{"compound": "Mg2S3O", "space_group": "#4", "method": "HSE06 hybrid DFT", "theoretical band gap [eV]": 2.80}
{"compound": "TaRuRhNi", "space_group": "Pmmm", "method": "SCAN", "remark": "doubtful: it includes the strain energy of another functional's geometry", "energy of formation [eV per atom]": -0.43}
{"compound": "Al3PAsSb", "space_group": "#44", "method": "rSCAN", "hole mass (harmonic mean over directions) [m_e]": 0.268}
{"compound": "PdAlTe4", "space_group": "#12", "system": "-2.4% biaxial strain parallel to (001)", "method": "r2SCAN meta-GGA", "lowest optical phonon at the zone centre (negative if imaginary) [cm⁻¹]": 64.59}
{"compound": "RuPdAlGa", "space_group": "#47", "method": "DFT (PBEsol)", "volume [Å³ per atom]": 13.6}
{"compound": "Ca5As5P3", "space_group": "Cm", "method": "optPBE-vdW", "mean electron mass [electron masses]": 0.46}
{"compound": "Co2Sn2Si", "space_group": "#164", "method": "HSE06 hybrid DFT", "energy of formation [eV per atom]": 0.17}
{"compound": "ScNiAs", "space_group": "#216", "method": "HSE06 hybrid DFT", "theoretical band gap [eV]": 0.72}
{"compound": "La2RhPd", "space_group": "#123", "method": "HSE12s", "remark": "doubtful", "mean Fermi velocity [10⁵ m/s]": 5.012}
{"compound": "Sr6SiGeO2", "space_group": "Imm2", "method": "MACE-MPA-0+D3(BJ) (machine-learned potential)", "energy of formation [eV per atom]": -1.52}
{"compound": "2H-SnS2", "space_group": "P-3m1", "system": "-3% uniaxial strain along [1-100], other dimensions held", "method": "PET-OMAD-S+D3(BJ) (machine-learned potential)", "energy relative to the unstrained cell [meV/atom]": 7.980, "uniaxial stress, positive in tension [GPa]": -4.205}
{"compound": "Ru4C2SSe", "space_group": "P-6m2", "method": "r²SCAN+SOC", "volume [Å³ per atom]": 12.9}
{"compound": "Ag2LaCu", "space_group": "#216", "method": "MACE-MPA-0 (machine-learned potential)", "volume [Å³ per atom]": 21.9}
{"compound": "2H-NbS2", "space_group": "#194", "system": "-1.2% biaxial strain parallel to (0001)", "method": "rVV10", "volume [Å³ per atom]": 19.4}
{"compound": "MgO2", "space_group": "#205", "system": "-3% biaxial strain parallel to (001)", "method": "M11", "theoretical smallest direct gap [eV]": 12.43, "lab value": "MgO2 (Pa-3): optical gap 4.41 eV (nanostructure, UV-Vis absorption)"}
{"compound": "MgSnN2", "space_group": "#8", "method": "r2SCAN meta-GGA", "volume [Å³ per atom]": 14.0}